Calculated properties

formula	symmetry	system	method	result	observed
TiAgCu₄	#216	-	PBEsol	density of electronic states g(E) within roughly 0.2 eV on either side of the Fermi level 0.693 states/eV per atom	-
Ti₂TaBi	#123	-	WC	density of electronic states g(E) within roughly 0.2 eV on either side of the Fermi level 0.796 states/eV per atom; average electron speed at the Fermi level 3.249 10⁵ m/s	-
Co₈Al₃C	#89	-	PBEsol	single-crystal elastic constant C13 121.8 GPa; single-crystal elastic constant C33 153.2 GPa; single-crystal elastic constant C44 52.87 GPa; largest atomic spin magnetic moment 1.071 Bohr magnetons; Hill-averaged Poisson ratio 0.394; polycrystalline longitudinal elastic wave velocity vl 5.388 km/s	-
NbMo₃Pd₈	#12	-	PBEsol	density of electronic states g(E) within roughly 0.4 eV on either side of the Fermi level 0.628 states/eV per atom; Hill shear modulus 108.0 GPa; Hill Young's modulus EH 282.4 GPa; Hill-averaged Poisson ratio 0.307; polycrystalline longitudinal elastic wave velocity vl 5.783 km/s; isotropic aggregate VS 3.052 km/s	-
KCs₂BP₂	#139	-	r2SCAN	volume per atom 39.4 Å³/atom	-
cubic copper(I) nitride	-	(001) biaxial strain, ε = +1.5%	HSE06	volume per atom 14.2 Å³/atom	unstrained Cu3N (Pm-3m): volume 13.87 Å³/atom (diffraction)
Pb₄Cd₂S₃Se₃	#12	-	evGW0@r2SCAN	calculated band gap 0.99 eV	-
BaNi₃Ag₂	#191	-	MACE-MPA-0 (machine-learned potential)	lowest zone-center optical phonon frequency (negative if imaginary) 38.58 1/cm	-
Mg2InN	R-3m	-	HSE06	calculated band gap 0.00 eV	-
CaFe₂SiP	#107	-	r2SCAN	volume per atom 14.6 Å³/atom	-
InGa₅Sb₆	#146	(0001) biaxial strain, ε = -2%	rMS-RPBEl	energy difference ΔE with respect to the unstrained lattice 8.825 meV atom⁻¹; mean in-plane stress (negative in compression) -2.444 GPa	-
AlSbAs₂	#8	-	r2SCAN	lowest zone-center optical phonon frequency (negative if imaginary) 81.94 1/cm	-
LaInSi₂	#164	(112̄0) biaxial strain, ε = -4.5%	r2SCAN	lowest zone-center optical phonon frequency (negative if imaginary) 63.01 1/cm	-
RbZnAs	#194	-	r2SCAN+D3(BJ)	harmonic mean of the directional hole effective masses 0.138 m₀	-
BeZnSe₂	#115	-	PBEsol	mean phonon thermal conductivity κph at a temperature of 300 K 23.49 W/(m·K); lattice thermal conductivity perpendicular to the c axis at 300 K 25.74 W/(m·K); c-axis phonon thermal conductivity κph at T = 300 K 18.99 W/(m·K); κl,avg (300 K, no isotope scattering) 26.25 W/(m·K)	-
Ba₃Bi₂	#164	-	HISS	volume per atom 46.7 Å³/atom	-